Computed values

1. ZrTi₄Ir (C2/m): SG4 average DOS within approximately ±0.2 eV of the Fermi level 1.145 states/eV per atom
2. (112̄0) V₆Mo surface (R3̄), t_film = 11.1 Å: r2SCAN average DOS within approximately ±0.2 eV of the Fermi level 1.431 states/eV per atom
3. Nb₅W₂ (I4/mmm): optPBE-vdW average DOS within approximately ±0.2 eV of the Fermi level 0.963 states/eV per atom
4. ZrTiGe (I4/mmm): PBEsol average DOS within approximately ±0.2 eV of the Fermi level 0.912 states/eV per atom, VRH shear modulus G 67.51 GPa, modulus of elasticity (Hill average) 173.9 GPa, elastic tensor component C11 183.1 GPa, elastic tensor component C12 135.6 GPa, elastic tensor component C13 77.98 GPa
5. BaEr2NiO5 (Immm): v2-sregTM average DOS within approximately ±0.2 eV of the Fermi level 0.600 states/eV per atom, spin polarisation in the vicinity of the Fermi level -75.77 %, maximum spin magnetic moment on a single atom 2.933 Bohr magnetons [expt.: ordered moment = 7.9 μB (for Er, 4 K, neutron powder diffraction)]
6. (101̄0) Mg₂LaAu₄Zn surface (R3̄m), t_film = 5.2 Å: PBEsol average DOS within approximately ±0.2 eV of the Fermi level 0.498 states/eV per atom
7. Hf4NiSi (P4/mcc), (101) surface, 8.0 Å film: PBEsol average DOS within approximately ±0.2 eV of the Fermi level 0.965 states/eV per atom
8. (110) ordered Ta₂W₀.₅Mo₀.₅ surface (P4/mmm), t_film = 6.8 Å: r2SCAN average DOS within approximately ±0.2 eV of the Fermi level 1.045 states/eV per atom
9. (110) Sr₂Ca₂In₂N surface (I4₁/amd), t_film = 9.1 Å: r2SCAN average DOS within approximately ±0.2 eV of the Fermi level 0.361 states/eV per atom
10. (100) TaCoNi₂ surface (I4̄m2), t_film = 9.1 Å: PBEsol average DOS within approximately ±0.2 eV of the Fermi level 1.072 states/eV per atom
11. Ti2Ni, (101) film, about 14 Å thick ({310} on the underlying cubic axes), with Zr for the outermost Ti: vdW-DF3-opt2 average DOS within approximately ±0.2 eV of the Fermi level 0.919 states/eV per atom
12. (101̄0) ScPtSn surface (P6₃mc), t_film = 7.8 Å: PBEsol average DOS within approximately ±0.2 eV of the Fermi level 0.848 states/eV per atom
13. (100) TiNb₇ surface (I4/mmm), t_film = 9.2 Å: PBEsol average DOS within approximately ±0.2 eV of the Fermi level 1.428 states/eV per atom
14. (001) Co₂PtNi₈ surface (C2/m), t_film = 16.1 Å: BEEF-vdW average DOS within approximately ±0.2 eV of the Fermi level 1.220 states/eV per atom, spin polarisation in the vicinity of the Fermi level -75.44 %, maximum spin magnetic moment on a single atom 1.963 Bohr magnetons
15. La6In2N, (111) film, about 12 Å thick (on the ordered crystal's own axes), with Ga for the outermost In: HSE06 average DOS within approximately ±0.2 eV of the Fermi level 0.846 states/eV per atom
16. (0001) Pd₃AuSb₈ surface (R3̄), t_film = 7.5 Å: mBEEF average DOS within approximately ±0.2 eV of the Fermi level 0.621 states/eV per atom
17. (110) ScPdAuZn surface (F4̄3m), t_film = 11.3 Å: HISS+SOC (remark: doubtful: the k-mesh, or the interpolation on it, may be too coarse) average DOS within approximately ±0.2 eV of the Fermi level 0.444 states/eV per atom
18. (101̄0) MoIr₃ surface (P6₃/mmc), t_film = 14.2 Å: r²SCAN+SOC average DOS within approximately ±0.2 eV of the Fermi level 0.718 states/eV per atom
19. (110) IrNiSi surface (F4̄3m), t_film = 11.5 Å: r2SCAN average DOS within approximately ±0.2 eV of the Fermi level 0.549 states/eV per atom
20. (001) ordered HfTa₀.₅Nb₀.₅Ge surface (Immm), t_film = 14.7 Å: PBEsol average DOS within approximately ±0.2 eV of the Fermi level 0.584 states/eV per atom
21. ordered MgZr₀.₅Ti₀.₅, (110)-oriented slab, thickness: approx. 8 Å: mBEEF average DOS within approximately ±0.2 eV of the Fermi level 1.026 states/eV per atom
22. (110) IrBi₂ surface (C2/m), t_film = 7.8 Å: vdW-DF average DOS within approximately ±0.2 eV of the Fermi level 0.586 states/eV per atom
23. ScGe, (001) film, about 10 Å thick, with Y for the outermost Sc: PBEsol average DOS within approximately ±0.2 eV of the Fermi level 0.707 states/eV per atom
24. NbTi₂C₃ (P3̄m1): HSE12 average DOS within approximately ±0.2 eV of the Fermi level 0.194 states/eV per atom
25. (101) Ta₄Pt₅Zn surface (P4/mmm), t_film = 5.6 Å: r²SCAN+SOC (remark: doubtful) average DOS within approximately ±0.2 eV of the Fermi level 0.706 states/eV per atom
26. (100) BaAl₂Sn₂ surface (P4/nmm), t_film = 5.1 Å: HSE06 (remark: doubtful) average DOS within approximately ±0.2 eV of the Fermi level 0.301 states/eV per atom
27. Co2NiCu (P3m1), (11-20) surface, 3.7 Å film: r2SCAN average DOS within approximately ±0.2 eV of the Fermi level 0.609 states/eV per atom, maximum spin magnetic moment on a single atom 2.142 Bohr magnetons
28. (112̄0) Cu₃Sn surface (P6₃/mmc), t_film = 5.5 Å: HSE06 average DOS within approximately ±0.2 eV of the Fermi level 0.280 states/eV per atom
29. (101̄0) Ti₂Co₃Ga surface (P3̄m1), t_film = 10.6 Å: PBEsol average DOS within approximately ±0.2 eV of the Fermi level 0.781 states/eV per atom, spin polarisation in the vicinity of the Fermi level 11.76 %, maximum spin magnetic moment on a single atom 0.539 Bohr magnetons
30. LaScSe₂, (112̄0)-oriented slab, roughly 12 angstroms thick, using the ordered phase's crystallographic axes, outermost lanthanum atoms replaced by yttrium: HSE06 average DOS within approximately ±0.2 eV of the Fermi level 0.392 states/eV per atom
31. AuSn₂Bi (R3m): r2SCAN average DOS within approximately ±0.2 eV of the Fermi level 0.558 states/eV per atom, Fermi-surface average of vF 8.448 10⁵ m/s
32. Mg₃Ga (P6̄m2): HSE06 average DOS within approximately ±0.2 eV of the Fermi level 0.334 states/eV per atom